crystal	space group	case	functional	remark	result	expt.
LaMn₂Si₂	I4/mmm	-	GGA-PBE	-	magnetic moment per atom 0.72 Bohr magnetons per atom	saturation moment per atom 0.616 μB (ThCr2Si2 type, powder, 4.2 K, at 20 kOe, Faraday method)
Ta3Nb4VN8	Cm	-1.2% biaxial strain in the (001) plane	r²SCAN	-	distance from tantalum to the furthest atom in its first coordination sphere 2.253 Å; lattice strain Δd/d0 of the (001) planes 0.508 %	-
ordered Sn₀.₅Si₀.₅O₂	Cmmm	+0.75% biaxial strain in the (001) plane	GW (G0W0 from PBE)	-	computed Eg 3.99 eV	-
ordered Mg₀.₇₅Zn₀.₂₅O	P3m1	+1.5% biaxial strain in the (11-20) plane	PET-OMAD-S (machine-learned potential)	-	cell volume per atom 12.1 Å³ per atom	-
TlAlH₄	I4/mcm	-	r²SCAN	-	formation energy from the elements 0.07 eV/atom	-
LaYAl2O6	R32	-	LDA	doubtful: it includes the strain energy of another functional's geometry	formation energy from the elements -3.64 eV/atom	-
CaHgF₃	R3c	-	PET-MAD-S 1.6 (machine-learned potential)	-	cell volume per atom 16.5 Å³ per atom	-
hexagonal-diamond Ge	P6₃/mmc	-2.4% biaxial strain in the (0001) plane	GFN1-xTB (tight binding)	-	elastic strain energy 13.82 meV/atom; mean in-plane stress σ∥ (positive = tensile) -3.878 GPa	-
ZnSnPAs	Pmm2	-	r²SCAN	-	formation energy from the elements -0.26 eV/atom	-
InTe	P6̄m2	-	PBE+D3(BJ)	-	computed Eg 0.19 eV	InTe (tetragonal TlSe-type, I4/mcm): band gap 0.4 eV (77 K, scanning tunnelling spectroscopy)
CoAg	P3m1	-	GGA-PBEsol	-	bare c-axis plasma frequency ωp,c 5.454 eV; direction-averaged ρλ 9.330 10⁻¹⁶ Ω m²; ρλ perpendicular to the c-axis 7.981 10⁻¹⁶ Ω m²; ρλ figure of merit for c-axis transport 14.09 10⁻¹⁶ Ω m²	-
Fe₃Si	Pm3̄m	-	GGA-PBE	-	magnetic moment per atom 1.59 Bohr magnetons per atom	Fe3Si (Fm-3m): saturation moment per atom 1.2 μB (saturation magnetization)